Computed values

Compound, Space group, System, Functional, Remark, Result, measured
monostrontium ruthenate, No. 63, at p = 5 GPa, PET-OMAD-S (machine-learned potential), -, volume per atom 11 Å3/atom, SrRuO3 (Pnma) at ambient pressure: volume 12.08 Å³/atom (diffraction)
Cd2SSe, No. 156, (10-10) in-plane biaxial strain of +2.4%, PBE, -, electron effective mass 0.08 m_e, -
MoWO6, No. 65, -, PBEsol, -, formation energy per atom -2.1 eV/atom, -
AgNb, No. 51, in the unit cell of NbRh, r2SCAN, -, "average nearest-neighbour interatomic distance 2.760 Å; ⟨dNN⟩ (Ag site, 12-fold coordination) 2.812 Å", -
In2Sb2SeTe5, R3m, -, r2SCAN+D3(BJ), doubtful: it includes the strain energy of another functional's geometry, formation energy per atom -0.3 eV/atom, -
HfSSe, C2/m, at 1.5 GPa, HSE06, "doubtful: the step to a band edge, which was taken from another method's bands, may not hold here", calculated minimum vertical band gap 0.874 eV, -
shandite-type SnInCo3S2, -, (11-20) in-plane biaxial strain of +1.5%, rev-vdW-DF2, -, "energy relative to the unstrained structure 4.354 meV atom⁻¹; average in-plane normal stress (+ tensile, − compressive) 2.892 GPa", -
AuCuV2Te4, P-6m2, -, PBE, -, DOS within ~0.2 eV of EF 0.924 states/eV per atom; spin polarization near the Fermi level 91.80 %; maximum local spin moment 2.033 Bohr magnetons, -